{"compound": "Ti₈Rb₃O₈N₄", "space_group": "P2₁/m", "method": "DFT (r2SCAN)", "bulk modulus [GPa]": 141}
{"compound": "CrWO6", "space_group": "C2/m", "system": "(001) surface", "method": "HSE06, as a correction to r2SCAN+rVV10", "ionisation energy by HSE06 [eV]": 9.74, "electron affinity by HSE06 at the most stable face [eV]": 7.57}
{"compound": "Cu₂Pd₆AsS", "space_group": "P2", "method": "hybrid DFT (HSE06)", "formation energy [eV per atom]": -0.32}
{"compound": "tetragonal AuCsI₃ perovskite", "system": "(110) surface", "method": "r2SCAN+rVV10", "surface energy [J/m²]": 0.25}
{"compound": "ZnCdSeS", "space_group": "Pmc2₁", "method": "r2SCAN+rVV10", "volume [Å³ per atom]": 23.7}
{"compound": "NiCo₃", "space_group": "P6₃/mmc", "system": "(10-10) surface", "method": "DFT (r2SCAN)", "work function [eV]": 4.76}
{"compound": "AgInP2O7", "space_group": "P21/c", "observed": "density 4.67 g/cm³ (monoclinic, single crystal, calculated from X-ray cell)", "method": "DFT (r2SCAN)", "density [g/cm³]": 4.62, "energy above competing phases [meV/atom]": -30, "cohesive energy [eV/atom]": 4.94}
{"compound": "Re₅W₃Zr₄", "space_group": "Pm", "method": "DFT (r2SCAN)", "bulk modulus [GPa]": 251}
{"compound": "Ta2S", "space_group": "P4/nmm", "method": "vdW-DF3-opt2", "density [g/cm³]": 13.00, "energy above competing phases [meV/atom]": 38, "states at Fermi level [per eV per atom]": 0.64}
{"compound": "MnCaB₂O₆", "space_group": "C2/c", "method": "DFT (r2SCAN)", "density [g/cm³]": 4.08, "energy above competing phases [meV/atom]": 80, "cohesive energy [eV/atom]": 6.05}
{"compound": "Cu₃Ge₂Nb₂O₁₂", "space_group": "Pn-3", "method": "r2SCANh", "remark": "the magnetic order is undecided", "net magnetic moment [μB per atom]": 0.00}
{"compound": "BaScThZrN4", "space_group": "P2/m", "method": "DFT (r2SCAN)", "formation energy [eV per atom]": -1.51}
{"compound": "ZnCl₂ (zinc chloride)", "space_group": "P4₂/nmc", "observed": "ZnCl2 (P21/c): volume 25.33 Å³/atom (diffraction)", "method": "r2SCAN+rVV10", "volume [Å³ per atom]": 23.6}
{"compound": "Tl₄Ho₃", "space_group": "R-3", "method": "DFT (r2SCAN)", "density [g/cm³]": 11.82, "energy above competing phases [meV/atom]": 9, "states at Fermi level [per eV per atom]": 0.64}
{"compound": "Nb₂Ag₂O₇", "space_group": "R3m", "system": "(10-11) surface", "method": "DFT (r2SCAN)", "remark": "perhaps lowered by a distortion", "surface energy [J/m²]": 0.58}
{"compound": "Cs4Ga4TeSe7", "space_group": "P1", "method": "DFT (r2SCAN)", "volume [Å³ per atom]": 36.0}
{"compound": "MnCo6Al5", "space_group": "P-3m1", "method": "DFT (r2SCAN)", "volume [Å³ per atom]": 11.4}
{"compound": "BaNb₂O₆ (barium metaniobate)", "space_group": "C2/m", "observed": "BaNb2O6 (orthorhombic): density 5.44 g/cm³ (298 K)", "method": "DFT (r2SCAN)", "density [g/cm³]": 4.93, "energy above competing phases [meV/atom]": 37, "cohesive energy [eV/atom]": 6.63}
{"compound": "Ni21Ga7B", "space_group": "R-3", "method": "DFT (r2SCAN)", "formation energy [eV per atom]": -0.28}
{"compound": "BiAuCa₂", "space_group": "P2₁/m", "method": "hybrid DFT (HSE06)", "theoretical least direct gap [eV]": 1.12}
{"compound": "Sr5Ga6O14", "space_group": "P21/c", "method": "hybrid DFT (HSE06)", "theoretical least direct gap [eV]": 4.76}
{"compound": "ScSiTe₃", "space_group": "P-1", "method": "the study of doping limits (r2SCAN+rVV10, against HSE06's band edges)", "p-type doping limit above the valence-band top [eV]": -0.21, "n-type doping limit below the conduction-band bottom [eV]": -0.03}
{"compound": "ordered NiGe₀.₄Si₀.₆", "space_group": "P2₁/c", "method": "DFT (r2SCAN)", "net magnetic moment [μB per atom]": 0.00}
{"compound": "Sn₄Cd₄AgRh₄Li₃", "space_group": "P-43m", "method": "r2SCAN+rVV10", "net magnetic moment [μB per atom]": 0.00}